Simulation summary

According to r2SCANh, rock salt SrO (space group Fm-3m, cubic) (remark: without LO-TO splitting) has an ω_max(Γ) of 218 cm^-1. In the lab, SrO (Fm-3m) shows a highest zone-centre phonon of 224 cm⁻¹.
At the SCAN level, matlockite-type BiOI (remark: without LO-TO splitting) shows an ω_max(Γ) of 444 cm^-1.
At the RPBE level, tetragonal calcium aluminum oxide (Ca12Al14O33) (space group I-4, tetragonal) (remark: without LO-TO splitting) shows an ω_max(Γ) of 870 cm^-1.
According to PET-OMAD, harmonic, on a structure that the potential relaxed and DFT didn't, normal spinel MgAl2O4 (remark: without LO-TO splitting) has an ω_max(Γ) of 736 cm^-1. In experiments on it, the highest zone-centre phonon is 768 cm⁻¹ (cubic spinel, single crystal, confocal Raman).
According to PET-MAD, harmonic, on a structure that the potential relaxed and DFT didn't, wurtzite ZnO (space group P63mc) (remark: without LO-TO splitting) has an ω_max(Γ) of 545 cm^-1. Measurements on it find a highest zone-centre phonon of 551.7 cm⁻¹ (single crystal, 10 K, inelastic neutron scattering).
At the RPBE level, 3C-SiC (remark: without LO-TO splitting) shows an ω_max(Γ) of 766 cm^-1. As measured, it has a highest zone-centre phonon of 797.5 cm⁻¹ (3C (zinc blende), 292 K, FTIR reflectance).
At the r2SCAN, harmonic level, trigonal cesium hafnium fluoride (Cs2HfF6) (space group P-3m1, trigonal) (remark: without LO-TO splitting) shows an ω_max(Γ) of 581 cm^-1.
At the HSEsol level, zinc blende ZnTe (remark: without LO-TO splitting) shows an ω_max(Γ) of 183 cm^-1. In the lab, it shows a highest zone-centre phonon of 177 cm⁻¹ (zinc blende, single crystal, 300 K, off-resonance Raman).
According to RPBE, rhombohedral bismuth manganese telluride (Bi2MnTe4) (space group R-3m, rhombohedral) (remark: it relaxed far from the starting structure; without LO-TO splitting) has an ω_max(Γ) of 143 cm^-1.
At the r2SCAN, harmonic level, chalcopyrite AgGaS2 (space group I-42d, tetragonal) (remark: without LO-TO splitting) shows an ω_max(Γ) of 359 cm^-1. In the lab, it shows a highest zone-centre phonon of 368.3 cm⁻¹ (E(TO) mode).
At the vdW-DF3-opt2 level, B20 FeSi (remark: without LO-TO splitting) shows an ω_max(Γ) of 470 cm^-1. In experiments on FeSi (P213), the highest zone-centre phonon is 454 cm⁻¹ (cubic B20, single crystal, 4 K, far-infrared reflectivity).
According to r2SCAN+D3, zinc blende AlAs (remark: without LO-TO splitting) has an ω_max(Γ) of 363 cm^-1. When it is measured, the highest zone-centre phonon is 363 cm⁻¹ (zinc blende, Raman).
At the vdW-DF2 level, skutterudite CoAs3 (remark: without LO-TO splitting) shows an ω_max(Γ) of 256 cm^-1.
According to AM05, perovskite KCuF3 (space group I4/mcm, tetragonal) (remark: without LO-TO splitting) has an ω_max(Γ) of 464 cm^-1.
According to HSE06+D3, scheelite-type PbMoO4 (remark: D3 may have made this false; without LO-TO splitting) has an ω_max(Γ) of 925 cm^-1. Measurements on it find a highest zone-centre phonon of 866 cm⁻¹ (powder, Raman).
At the optB88-vdW level, PbF2 (space group Fm-3m) (remark: without LO-TO splitting) shows an ω_max(Γ) of 249 cm^-1. In the lab, PbF2 (Fm-3m) shows a highest zone-centre phonon of 257 cm⁻¹ (300 K, Raman scattering).
At the PET-OMat, harmonic, on a structure that the potential relaxed and DFT didn't level, roquesite (CuInS2) (remark: without LO-TO splitting) shows an ω_max(Γ) of 302 cm^-1. As measured, it has a highest zone-centre phonon of 328 cm⁻¹ (infrared spectroscopy).
At the vdW-DF3-opt2 level, hcp Mg (space group P63/mmc) (remark: without LO-TO splitting) shows an ω_max(Γ) of 244 cm^-1. Measurements on Mg (P63/mmc) find a highest zone-centre phonon of 7.23 THz (hcp, 290 K, Γ3+ mode, from force-constant fit to measured phonon data).
At the r2SCAN+rVV10 level, SbSeI (space group Pnma) (remark: without LO-TO splitting) shows an ω_max(Γ) of 219 cm^-1. In experiments on SbSeI (Pnma), the highest zone-centre phonon is 206 cm⁻¹ (film, Raman scattering).
At the AM05 level, NaCl-type SrS (remark: without LO-TO splitting) shows an ω_max(Γ) of 177 cm^-1. As measured, it has a zone-centre TO phonon of 194 cm⁻¹ (NaCl type).
At the HSEsol level, CdSiP2 chalcopyrite (remark: without LO-TO splitting) shows an ω_max(Γ) of 499 cm^-1.
At the DFT (PBE) level, cryolite-type K3YF6 (space group P2_1/c, monoclinic) (remark: without LO-TO splitting) shows an ω_max(Γ) of 443 cm^-1.
At the B3LYP level, monoclinic potassium lead chloride (KPb2Cl5) (space group P2_1/c, monoclinic) (remark: without LO-TO splitting) shows an ω_max(Γ) of 217 cm^-1.
At the DFT (PBE) level, ilmenite-type CoTiO3 (remark: without LO-TO splitting) shows an ω_max(Γ) of 636 cm^-1. When it is measured, the highest zone-centre phonon is 695 cm⁻¹ (powder, Raman spectroscopy).
According to rev-vdW-DF2, monoclinic potassium gadolinium fluoride (K3GdF6) (space group P2_1/c, monoclinic) (remark: without LO-TO splitting) has an ω_max(Γ) of 448 cm^-1.
According to DFT (PBE), rock salt CaSe (space group Fm-3m, cubic) (remark: without LO-TO splitting) has an ω_max(Γ) of 169 cm^-1. Experiment gives it a highest zone-centre phonon of 168 cm⁻¹ (single crystal, infrared reflection).
According to rev-vdW-DF2, wurtzite InN (space group P6_3mc, hexagonal) (remark: without LO-TO splitting) has an ω_max(Γ) of 550 cm^-1. Measurements on InN (F-43m) find a highest zone-centre phonon of 457 cm⁻¹ (film, Raman scattering).
According to r2SCAN+D4, LiV3O8 (space group P21/m) (remark: without LO-TO splitting) has an ω_max(Γ) of 1067 cm^-1.
According to revPBE+D3, bismuthinite (Bi2S3) (remark: without LO-TO splitting) has an ω_max(Γ) of 298 cm^-1.
At the PET-OMat, harmonic, on a structure that the potential relaxed and DFT didn't level, zinc blende GaN (space group F-43m, cubic) (remark: without LO-TO splitting) shows an ω_max(Γ) of 513 cm^-1. When it is measured, the highest zone-centre phonon is 552 cm⁻¹.
At the rVV10 level, cubic C (space group Fd-3m, cubic) (remark: without LO-TO splitting) shows an ω_max(Γ) of 1283 cm^-1. Experimentally, C (Fd-3m) has a highest zone-centre phonon of 1332 cm⁻¹ (diamond, single crystal, Raman).
At the r2SCAN-L level, orthorhombic Sb2Se3 (remark: without LO-TO splitting) shows an ω_max(Γ) of 228 cm^-1. Experiment gives it a highest zone-centre phonon of 213.3 cm⁻¹ (orthorhombic Pbnm, single crystal, Raman spectroscopy).